Crystal	Space group	Case	Functional	Result	observed
AgInTeSe	I2₁2₁2₁, No. 24	-	r2SCAN meta-GGA	density 5.76 g/cm³; formation energy with respect to competing phases 12 meV per atom; E_coh 2.96 eV atom⁻¹	-
Cd₃BeTe₄	P-43m, No. 215	-	r2SCAN meta-GGA	heat of formation -0.51 eV atom⁻¹	-
alpha-Ti₃SiC₂	-	face: (0 0 1), rich: C	r2SCAN meta-GGA	surface energy of the most stable (001) termination in the C-rich limit 2.45 J/m^2; work function of the most stable (001) termination in the C-rich limit 5.05 eV	-
Y₂Hf₂N₃	R-3m, No. 166	(01-15) facet	r2SCAN+rVV10	vacuum work function 2.83 eV	-
Pb₇Al₁₆SbTe₃₂	I422, No. 97	-	HSEsol	mean atomic volume 30.7 Å³/atom	-
CdZn₄Se₅	I-4, No. 82	-	HSE06 hybrid DFT	computed Eg 2.24 eV	Cd0.2Zn0.8Se (alloy, zincblende, F-43m): band gap 2.37 eV (film, 300 K, spectroscopic ellipsometry)
LiRhGa₂	Fm-3m, No. 225	-	r2SCAN meta-GGA	bulk elastic modulus 125 GPa	-
CoRu₂B₂	P4/mbm, No. 127	(111) facet	r2SCAN meta-GGA	surface energy 2.51 J/m^2	-